1. tetragonal MgPt$_3$ (I4/mmm, tetragonal): revTPSS DOS within ~0.4 eV of E$_F$ 0.686 states/eV per atom
2. monoclinic Ba$_2$BiNbO$_6$ (C2/m, monoclinic): MACE-MPA-0 (machine-learned potential) (remark: without LO-TO splitting) highest phonon wavenumber at q = 0 (without LO–TO splitting) 704 cm⁻¹
3. WPt2 (Cmcm), (001) surface, 4.5 Å film: r²SCAN+SOC specific surface energy 2.07 J/m^2
4. rhombohedral InSnSb (11$\bar{2}$0) (R3m, rhombohedral), 8.5 Å film: mBEEF (remark: doubtful: it includes the strain energy of another functional's geometry) specific surface energy 0.35 J/m^2
5. MgZn3Te4 (Amm2), Cd substituting for Zn (site 1 of 2), 8.33% Cd: hybrid DFT (HSE06) computed width of the largest electronic gap close to E$_F$ 2.128 eV, computed occupied-unoccupied gap 2.128 eV [measured: undoped MgZn3Te4 (alloy, F-43m): band gap = 2.4 eV (UV-vis-NIR transmittance)]
6. tetragonal Hf$_3$Ge$_2$ (P4/mbm, tetragonal), substitutional Ca on the Hf site (Ca$_\text{Hf}$) (4-fold site), 1 in 18: r²SCAN+SOC DOS within ~0.4 eV of E$_F$ 0.570 states/eV per atom
7. hexagonal UIr$_3$B$_2$ (P6/mmm, hexagonal), substitutional Fe on the Ir site (Fe$_\text{Ir}$), 1 in 18: DFT (r2SCAN) DOS within ~0.4 eV of E$_F$ 0.621 states/eV per atom, spin polarization near E$_F$ 51.95 %, net spin magnetisation per cell 13.29 μB, highest spin magnetic moment among all atomic sites 2.227 μB
8. trigonal ZrTi$_2$SnS$_8$ (P3m1, trigonal), neutral Sn-on-S antisite defect (Sn$_\text{S}$) (site 1 of 8), 36-atom cell: r²SCAN+D3(BJ) mean radial displacement of the defect's first coordination shell (positive outward) 0.353 Å, maximum host-atom displacement 0.360 Å
9. tetragonal Ta$_8$V (100) (I4/mmm, tetragonal), 9.7 Å film: optB88-vdW (remark: doubtful: it includes the strain energy of another functional's geometry) specific surface energy 2.55 J/m^2
10. orthorhombic ScNiSi$_3$ (Cmmm, orthorhombic): SevenNet-0 (machine-learned potential) ΔE$_f$ -0.65 eV atom⁻¹
11. orthorhombic GaB$_2$As$_2$Sb (100) (Imm2, orthorhombic), 5.3 Å film: DFT (r2SCAN) specific surface energy 0.81 J/m^2
12. Fe5Ge (P-3m1), (11-20) surface, 8.0 Å film: vdW-DF-cx vacuum work function 4.66 eV
13. trigonal Pd$_3$V$_2$S$_8$ (P$\bar{3}$m1, trigonal), atomically thin sheet, 1 layer: GW (G0W0 from r²SCAN) computed minimum vertical band gap 3.567 eV
14. monoclinic BaPdIn (C2/m, monoclinic): PET-OMat-S (machine-learned potential) (remark: without LO-TO splitting) highest phonon wavenumber at q = 0 (without LO–TO splitting) 170 cm⁻¹
15. tetragonal BaMoFeP$_2$ (100) (I$\bar{4}$m2, tetragonal), 5.8 Å film: DFT (r2SCAN) DOS within ~0.2 eV of E$_F$ 0.414 states/eV per atom, spin polarization near E$_F$ -11.07 %, highest spin magnetic moment among all atomic sites 2.633 μB
16. trigonal magnesium iodide (P3m1, trigonal), substitutional Se on the I site (Se$_\text{I}$) (site 3 of 6), 1 in 24: r²SCAN+D3(BJ) substitution energy 1.91 eV
17. monoclinic In$_3$Al$_2$NP$_4$ (Cm, monoclinic): DFT (PBEsol) computed occupied-unoccupied gap 0.000 eV
18. orthorhombic-I zirconia: hybrid DFT (HSE06) a-axis lattice constant 5.084 Å, b-axis length 10.07 Å, unit-cell edge length c 5.248 Å, density 6.093 g/cm³, avg. NN distance r$_{NN}$ 2.082 Å, smallest interatomic separation 2.047 Å [measured: a = 10.086, b = 5.261, c = 5.091 Å (powder, time-of-flight neutron diffraction, on the paper's own axes); ZrO2 (phase not stated): density = 6.1 g/cm³ (ceramic, approximate value)]
19. perovskite YGaO3 (Pnma): HISS computed minimum vertical band gap 6.889 eV
20. rhombohedral MgNi$_2$Cu$_3$ (0001) (R$\bar{3}$m, rhombohedral), 12.5 Å film: DFT (PBEsol) specific surface energy 1.30 J/m^2
21. Na2TlPS4 (I-42m): DFT (LDA) (remark: doubtful) hole eff. mass (directional harmonic avg.) 0.724 m₀
22. cubic Ca$_2$HgSn (110) (Fm$\bar{3}$m, cubic), 16.0 Å film: SevenNet-l3i5+D3(BJ) (machine-learned potential) specific surface energy 0.65 J/m^2
23. Zn2ZrGe2 (Cmcm), (001) surface, 5.7 Å film: hybrid DFT (HSE06) vacuum work function 4.49 eV
24. tetragonal ZrGa$_2$Al (100) (I$\bar{4}$m2, tetragonal), 3.9 Å film: DFT (r2SCAN) (remark: doubtful) DOS within ~0.2 eV of E$_F$ 0.436 states/eV per atom